Computed values

We ran LDA on tetragonal Pd₅InAs [P4/mmm] and found that its density of states within about 0.4 eV of the Fermi level is 0.216 states/eV per atom.
When a neutral V_{Ga} center in rhombohedral InGaAl₂O₆ [R3] (supercell size: 40 atoms) is calculated with PBE, the mean outward shift of the defect site's first shell of neighbours is 0.180 Å and the largest shift of a host atom is 0.270 Å.
We ran PBE on trigonal MgZnO₂ [P3m1] and found that its volume is 12.3 Å³ per atom.
We ran HSE06@PBE on a thin (110)-oriented layer of BaS (thickness t ≈ 11 Å) and found that its electron affinity is 1.79 eV.
We ran SevenNet-l3i5 (machine-learned potential) on cubic S [Pm-3m] and found that its volume is 17.0 Å³ per atom. As measured, S (Fddd) has a volume of 25.78 Å³/atom (diffraction).
We ran HSE06 on As substituting for P (next to 6 Mn and 3 Ni) in MnNiP [P-62m] (1 in 9) and found that its net spin moment of the cell is 33.45 μB and its largest spin moment on one atom is 3.623 μB.
When orthorhombic Nb₃N₅ (001) [Cmcm] (15.5-Å-thick slab) is calculated with LDA (remark: doubtful: it includes the strain energy of another functional's geometry), the surface energy is 1.92 J/m².
When a sheet of In3Ga3Se4Te2 is calculated with r2SCAN+rVV10 (remark: doubtful), the ionization potential is 5.77 eV.
We ran RPBE on a neutral V_{Ni} center in δ-Al₃Ni₂ [P-3m1] (30-atom cell, Ni-rich growth conditions) (remark: doubtful: it includes the strain energy of another functional's geometry) and found that its formation energy is 1.99 eV.
When orthorhombic AlGaPAs [Pmc2₁] is calculated with PBEsol, the mean distance from Ga to its 4 nearest neighbours is 2.412 Å.
When a W_{Na} center in tetragonal NaFeAs [P4/nmm] (sublattice concentration 1/8) is calculated with WC, the density of states within about 0.4 eV of the Fermi level is 0.732 states/eV per atom, the net spin moment of the cell is 0.000 μB and the largest spin moment on one atom is 2.159 μB.
When the (001) surface of Ni3In2Bi2 [C2/m] (10.2 Å film) is calculated with PBEsol, the surface energy is 0.70 J/m².
We ran PBE on Cd2Zn3S3Te2 [R3m] and found that its formation energy is -0.54 eV per atom.
We ran PBE on trigonal W₂Ta (10-10) [P-3m1] (7.9-Å-thick slab) and found that its density of states within about 0.2 eV of the Fermi level is 0.977 states/eV per atom.
We ran TPSS on monoclinic In₃Ga₄AlAs₈ [Pm] and found that its theoretical gap between filled and empty levels is 0.000 eV.
When trigonal Ca₂PbF₆ (10-10) [P-3m1] (7.0-Å-thick slab) is calculated with PBE0@PBE, the electron affinity is 1.68 eV.
We ran rVV10 on a Ga_{Sn} center in monoclinic SnGeBr₂I₂ [P2/m] (sublattice concentration 1/4) and found that its lattice constant a is 6.685 Å, its lattice constant b is 4.241 Å, its lattice constant c is 7.394 Å, its mean distance from the doped site to its 6 nearest neighbours is 3.002 Å and its change in volume per atom is -1.980 %.
We ran PBEsol+U on a neutral Oᵢ center in trigonal HfTi₂C₃ [P-3m1] (supercell size: 24 atoms) and found that its density of states within about 0.4 eV of the Fermi level is 0.159 states/eV per atom.
We ran PET-OMAD-S (machine-learned potential) on orthorhombic RuSeTe (100) [Pmn2₁] (9.9-Å-thick slab) and found that its surface energy is 1.17 J/m².
We ran PBE on a neutral Te interstitial in chalcopyrite CuGaTe2 [I-42d] (32-atom cell, from the pure elements) and found that its formation energy is 2.29 eV.
When a P_{S} center (site 2 of 7) in monoclinic W₄S₇Se [Pm] (with 14.3% phosphorus) is calculated with PBE+D3(BJ), the lattice constant a is 5.512 Å, the lattice constant b is 3.181 Å, the lattice constant c is 11.96 Å, the mean distance from the doped site to its 3 nearest neighbours is 2.423 Å and the change in volume per atom is -1.401 %.
We ran r2SCAN on tetragonal IrCoAl₂ [P4/mmm] and found that its density of states within about 0.4 eV of the Fermi level is 0.224 states/eV per atom, its spin polarisation near the Fermi level is 38.76 % and its largest spin moment on one atom is 0.618 μB.
We ran WC on a thin (001)-oriented layer of CdIn₂ (~8 Å thick ({111} of the parent cubic lattice)) (remark: doubtful: the k-mesh, or the interpolation on it, may be too coarse) and found that its density of states within about 0.2 eV of the Fermi level is 0.639 states/eV per atom.
When rhombohedral MgHfO₃ [R-3] is calculated with PBE, the elastic constant C44 is 66.93 GPa, the Poisson's ratio (Hill average) is 0.285, the longitudinal speed of sound in a polycrystal is 5.925 km/s, the transverse speed of sound in a polycrystal is 3.251 km/s and the elastic Debye temperature is 475.4 K.